formula  space group  system  theory  remark  result  experiment
Ga2CaN2  R-3m  -  HSE06  -  calculated least direct gap 2.35 eV; density 5.22 g/cm³  -
GeOsS  P21/c  -  r2SCAN  -  volume 16.1 Å³/atom  -
AuZr3N  Pm-3m  -  the learned potential PET-MAD, at its own relaxed structure and not DFT's  -  volume in a learned potential, at its own relaxed structure 17.37 Å³ per atom; formation energy in a learned potential, at its own relaxed structures -1.081 eV per atom; energy above rivals in a learned potential, at its own relaxed structures 77 meV per atom  -
TiCaLi2O4  I-42m  -  PBE  -  energy of formation -2.71 eV/atom  -
PbMgC2O6  R-3  -  DD-r2SCANH with spin-orbit coupling  -  excess of the least direct gap over the band gap by DD-r2SCANH 0.11 eV  -
UHgO4  R-3m  -  HSE06  -  calculated least direct gap 3.45 eV  -
InSr2N  Cmcm  -  r2SCAN+rVV10  -  net moment 0.00 μB/atom  -
Bi4Y2O9  C222  -  HSE06  -  calculated band gap 1.45 eV  -
TaUFrO6  P2/c  -  r2SCAN  -  volume 17.6 Å³/atom  -
Sn2CdLa  P4/mmm  -  r2SCAN  -  energy of formation -0.54 eV/atom  -
Au3SrK2Sb3  P6_3/mcm  -  r2SCAN+rVV10  -  calculated band gap 0.00 eV  -
NbCuOCl4  P1  -  r2SCAN+rVV10  -  energy of formation -1.61 eV/atom  -
RbF2  I4/mmm  -  HSE06  -  calculated least direct gap 4.04 eV; density 3.04 g/cm³  -
YLaO2Se  P3m1  -  r2SCAN  without LO-TO splitting  top optical phonon 427 cm-1  -
PbBeF4  I-42m  -  r2SCAN+rVV10  -  density 5.91 g/cm³; energy above competing phases 27 meV/atom; cohesive energy 4.82 eV/atom  -
La2PbS4  P-4  -  r2SCAN+rVV10  without LO-TO splitting  top optical phonon 280 cm-1  -
ordered Na0.25Li0.75I  P3m1  -  r2SCAN, of the electrons alone, at long wavelengths  -  birefringence 0.006; refractive index 1.752  -
PtZrSi  Pnma  -  PBEsol  -  energy of formation -1.24 eV/atom  -
ZnAs2 (zinc diarsenide)  P2_1/c  -  HSE06  -  calculated band gap 0.94 eV  band gap 0.98 eV (300 K, exciton line in transmission plus binding energy)
La4AsP3  Pm-3m  temperature: 300, doping: 20  a constant relaxation time in r2SCAN with spin-orbit coupling  -  Seebeck coefficient with 10²⁰ electrons per cm³ at 300 K from the bands alone -70 μV/K; Seebeck coefficient with 10²⁰ holes per cm³ at 300 K from the bands alone 104 μV/K  -
La3Si3F2  Cmcm  -  PBEsol  -  calculated band gap 0.00 eV  -
LiPdH2  P4/mmm  -  r2SCAN  -  volume 8.8 Å³/atom  -
CdAu5  P-62m  -  r2SCAN  -  density 17.00 g/cm³; energy above competing phases 3 meV/atom; cohesive energy 3.13 eV/atom; states at Fermi level 0.26 per eV per atom  -
WSr3O4F4  P-43m  -  r2SCAN  -  volume 15.8 Å³/atom  -
Zn(SeCN)2 (zinc selenocyanate)  Fdd2  -  HSE06  -  calculated least direct gap 4.89 eV  -
In2Na5S2  Cmcm  -  r2SCAN+rVV10, from the optical spectrum  -  plasma energy of the free electrons 3.70 eV  -
Rh2LaP2  P4/nmm  -  anisotropic Eliashberg theory in PBEsol  -  superconducting temperature by anisotropic Eliashberg theory 2.9 K  -
Ti2DyNaO6  P2_1/m  -  r2SCAN  -  density 5.73 g/cm³; energy above competing phases 26 meV/atom  -
MgLi3B4  P-6m2  -  r2SCAN  -  volume 12.2 Å³/atom  -
CuDy3GeS7  P6_3  -  r2SCAN  -  electronic permittivity 7.13; lowest optical vibration at Γ 46 cm⁻¹; highest vibration at Γ, with the longitudinal shift 438 cm⁻¹; mean frequency of the polar vibrations 131 cm⁻¹  -
In3BiO6  R3  -  r2SCAN  -  calculated band gap 2.23 eV  -
ZnTl4Cl6  Pmn2_1  -  r2SCAN+rVV10  -  density 5.86 g/cm³; energy above competing phases 18 meV/atom; cohesive energy 3.01 eV/atom  -